First-principles data

rhombohedral Li₂TlPBr₆ (R3̄, rhombohedral)
functional: MACE-MPA-0 (machine-learned potential)
E_f: -1.04 eV per atom

trigonal magnesium zinc tin oxide Mg₃ZnSn₂O₈ (P3̄m1, trigonal)
functional: HSE06 hybrid DFT
remark: doubtful: it includes the strain energy of another functional's geometry
E_f: -1.95 eV per atom

β-Nb2N (P-31m)
functional: r²SCAN+rVV10
remark: doubtful: it includes the strain energy of another functional's geometry
E_f: -1.14 eV per atom
measured: formation enthalpy -255.6 kJ/mol, or -0.8832 eV/atom (298.15 K, combustion bomb calorimetry)

hexagonal sodium lithium oxide NaLiO₂ (P6₃/mmc, hexagonal)
functional: DFT (PBEsol)
E_f: -1.30 eV per atom

cubic intermetallic MgScCuZn (F4̄3m, cubic)
functional: DFT (PBEsol)
E_f: -0.26 eV per atom

tetragonal Li₂BaSbP (I4mm, tetragonal)
functional: r2SCAN meta-GGA
E_f: -0.94 eV per atom

Sr3S2Se (P-3m1)
functional: DFT (PBEsol)
E_f: -2.16 eV per atom

TiPtZn (P4mm)
functional: AM05
remark: doubtful: it includes the strain energy of another functional's geometry
E_f: -0.60 eV per atom

monoclinic Al₂TeS (C2/m, monoclinic)
functional: r²SCAN+D3(BJ)
E_f: -0.70 eV per atom

trigonal lanthanum titanium nickel germanide LaTiNi₂Ge₂ (P3̄m1, trigonal)
functional: r2SCAN meta-GGA
E_f: -0.79 eV per atom

monoclinic PdPt₂TeS₅ (Cm, monoclinic)
functional: LAK
remark: doubtful: it includes the strain energy of another functional's geometry
E_f: -0.36 eV per atom

trigonal thallium gallium aluminum antimonide TlGa₃Al₂Sb₆ (P3m1, trigonal)
functional: r2SCAN meta-GGA
E_f: -0.16 eV per atom

antiperovskite La₃AlC
functional: r2SCAN meta-GGA
E_f: -0.31 eV per atom

monoclinic barium tin lead germanide Ba₆Sn₂PbGe₃ (C2, monoclinic)
functional: PET-OMat-S (machine-learned potential)
E_f: -0.62 eV per atom

rhombohedral lead germanide PbGe₃ (R3m, rhombohedral)
functional: DFT (PBEsol)
E_f: 0.20 eV per atom

monoclinic SnGeS₂ (Pm, monoclinic)
functional: optB88-vdW
remark: doubtful: it includes the strain energy of another functional's geometry
E_f: -0.50 eV per atom

orthorhombic RuSbAs (Pmn2₁, orthorhombic)
functional: DFT (PBEsol)
E_f: -0.32 eV per atom

tetragonal intermetallic MoPb₂ (I4/mcm, tetragonal)
functional: r2SCAN meta-GGA
E_f: 0.36 eV per atom

tetragonal silver mercury zirconium telluride Ag₂HgZrTe₄ (I4̄2m, tetragonal)
functional: PET-OMat-S (machine-learned potential)
E_f: -0.31 eV per atom

monoclinic Ag₂HgHfSTe₃ (Cm, monoclinic)
functional: DFT (PBEsol)
E_f: -0.29 eV per atom

rhombohedral SbInF₆ (R3̄, rhombohedral)
functional: RPA@r²SCAN
E_f: -2.43 eV per atom

triclinic Mg₃Zn₃S₂Te₄ (P1, triclinic)
functional: r2SCAN meta-GGA
E_f: -0.92 eV per atom

tetragonal SrYNO (P4/mmm, tetragonal)
functional: MACE-MPA-0 (machine-learned potential)
E_f: -2.14 eV per atom

tetragonal gold aluminum telluride AuAlTe₂ (I4̄2d, tetragonal)
functional: optB88-vdW
E_f: -0.27 eV per atom

trigonal tantalum tungsten molybdenum carbide Ta₂WMo₂C₅ (P3m1, trigonal)
functional: HSE06 hybrid DFT
remark: doubtful: it includes the strain energy of another functional's geometry
E_f: -0.20 eV per atom

monoclinic Cu₂MgSnS₂Se₂ (C2, monoclinic)
functional: HSE06 hybrid DFT
E_f: -0.70 eV per atom

orthorhombic hafnium molybdenum carbide HfMoC (Fmmm, orthorhombic)
functional: DFT (PBEsol)
E_f: -0.07 eV per atom

tetragonal barium titanium nitride BaTiN₂ (P4/nmm, tetragonal)
functional: PET-OMat-S (machine-learned potential)
E_f: -1.32 eV per atom

monoclinic CdHg₃Se₃Te (Cm, monoclinic)
functional: MS-B86bl
remark: doubtful: it includes the strain energy of another functional's geometry
E_f: -0.25 eV per atom

rhombohedral Sr₃CdIn₆O₁₂Te (R3m, rhombohedral)
functional: r²SCAN+D3(BJ)-ATM
remark: doubtful: it includes the strain energy of another functional's geometry
E_f: -1.86 eV per atom

LaPd4Zn2 (I4/mmm)
functional: HSE06 hybrid DFT
remark: doubtful: it includes the strain energy of another functional's geometry
E_f: -0.80 eV per atom

tetragonal Ba₂HFI₂ (P4̄m2, tetragonal)
functional: DFT-LDA
remark: doubtful: it includes the strain energy of another functional's geometry
E_f: -2.34 eV per atom